Calculations on rhombohedral BaIrNiZn (space group R3m) with HSE12+SOC yield a computed band gap of 0.00 eV.

Calculations on cubic Li2PtSb (space group F-43m) with HSE06 yield a computed band gap of 0.00 eV.

Calculations on tetragonal CaPt2GaSi (space group I4mm) with HSE06 yield a computed band gap of 0.00 eV.

With rVV10, we obtain for orthorhombic YSCl (space group Pmmn) a computed band gap of 2.76 eV.

With HSE06+D3, we obtain for orthorhombic Sb2Se3 (space group Pnma) a computed band gap of 1.42 eV. In experiments on it, the band gap is 1.2 eV (300 K).

Calculations on rhombohedral BeMg3S2Te2 (space group R3m) with HSEsol yield a computed band gap of 2.29 eV.

Calculations on monoclinic KAuCdS2 (space group P2/c) with LDA yield a computed band gap of 1.83 eV.

With r²SCAN, we obtain for monoclinic CdCN2 (space group C2/m) a computed band gap of 2.77 eV.

Calculations on rhombohedral MgB2GeO6 (space group R-3) (+1.5% biaxial strain in the (11-20) plane) with PBEsol yield a computed band gap of 4.38 eV.

With HISS, we obtain for rhombohedral Ba2SrMnReO8 (space group R3m) (remark: doubtful) a computed band gap of 1.44 eV.

With r²SCANh, we obtain for orthorhombic Fr4AgBr3 (space group Cmmm) a computed band gap of 2.54 eV.

Calculations on Y2Ag2Se3S (space group Cm) with HSE06 yield a computed band gap of 2.69 eV.

With HSE06, we obtain for TiZn2Ge (space group C2/m) a computed band gap of 0.00 eV.

With HSE06, we obtain for GaSb (-1.5% biaxial strain in the (110) plane) a computed band gap of 0.89 eV. As measured, unstrained GaSb (zincblende, F-43m) has a band gap of 0.73 eV (300 K).

With rev-vdW-DF2, we obtain for CsAuZnSe2 (space group Cmme) a computed band gap of 1.56 eV.

With HSE06, we obtain for trigonal TiPd2O6 (space group P-31m) a computed band gap of 2.13 eV.

Calculations on RbCu2VS4 (space group Ama2) (+4.5% shear strain between [100] and [010]) with HSE06 yield a computed band gap of 2.18 eV. Experiment gives unstrained RbCu2VS4 (Ama2) a band gap of 1.45 eV (optical measurement).

Calculations on Ca2HfZrAs4 (space group P2/m) (on the lattice of Ca2HfZrP4) with HSE06 yield a computed band gap of 0.00 eV.

Calculations on fluorite CeO2 (-2.4% biaxial strain in the (001) plane, other dimensions held) with HSEsol yield a computed band gap of 3.75 eV. As measured, unstrained CeO2 (fluorite, Fm-3m) has a band gap of 3.2 eV (single crystal, UV-visible absorption).

Calculations on trigonal BaSi2 (space group P-3m1) (-1.6% uniaxial strain along [11-20]) with r²SCAN yield a computed band gap of 0.00 eV. Experiment gives unstrained BaSi2 (orthorhombic) a band gap of 1.3 eV (polycrystal, resistivity vs temperature).

With HSE06, we obtain for chalcopyrite MgSiAs2 (at 0.5 GPa) a computed band gap of 1.79 eV. Experimentally, MgSiAs2 (I-42d) at ambient pressure has a band gap of 1.83 eV.

Calculations on tetragonal SrPb2Bi (space group P4/mmm) (+1.6% biaxial strain in the (110) plane, other dimensions held) with sX-LDA yield a computed band gap of 0.00 eV.

With vdW-DF-cx, we obtain for LuBrI2 (space group P21/m) (remark: doubtful: it relaxed to a cell whose proportions differ from the given one's by over 8%) a computed band gap of 2.06 eV.

With r²SCAN+D4, we obtain for LiH (space group R3m) a computed band gap of 3.81 eV.